{"formula": "Ni2Ge3S3", "sg": "R-3", "xc": "r²SCAN", "total magnetic moment per atom [Bohr magnetons per atom]": 0.18}
{"formula": "RbSrPdF6", "sg": "Imma", "xc": "r²SCAN", "total magnetic moment per atom [Bohr magnetons per atom]": 0.00}
{"formula": "La2ScMg", "sg": "Imm2", "xc": "r²SCAN", "total magnetic moment per atom [Bohr magnetons per atom]": 0.00}
{"formula": "La5CoSn2", "sg": "Pbam", "xc": "r²SCAN", "total magnetic moment per atom [Bohr magnetons per atom]": 0.00}
{"formula": "CsPu(SO4)2", "sg": "P-1", "xc": "r²SCAN", "total magnetic moment per atom [Bohr magnetons per atom]": 0.42}
{"formula": "Zr4TiAg", "sg": "P4/mmm", "xc": "r²SCAN", "total magnetic moment per atom [Bohr magnetons per atom]": 0.00}
{"formula": "BaCa7", "sg": "Fm-3m", "xc": "r²SCAN", "total magnetic moment per atom [Bohr magnetons per atom]": 0.00}
{"formula": "RaCrAsO", "sg": "P4/nmm", "xc": "r2SCAN+rVV10", "total magnetic moment per atom [Bohr magnetons per atom]": 0.89}
{"formula": "Cs2Mg3ScF12", "sg": "R-3m", "xc": "r²SCAN", "total magnetic moment per atom [Bohr magnetons per atom]": 0.06}
{"formula": "La5YCo3", "sg": "C2/m", "xc": "r²SCAN", "total magnetic moment per atom [Bohr magnetons per atom]": 0.00}
{"formula": "Ca3CeNp2N6", "sg": "C2/m", "xc": "r²SCAN", "total magnetic moment per atom [Bohr magnetons per atom]": 0.00}
{"formula": "SrCoO3", "sg": "Cmc21", "xc": "r2SCAN+U", "total magnetic moment per atom [Bohr magnetons per atom]": 0.60, "experiment": "SrCoO3 (cubic perovskite, Pm-3m): saturation moment per atom = 0.5 μB"}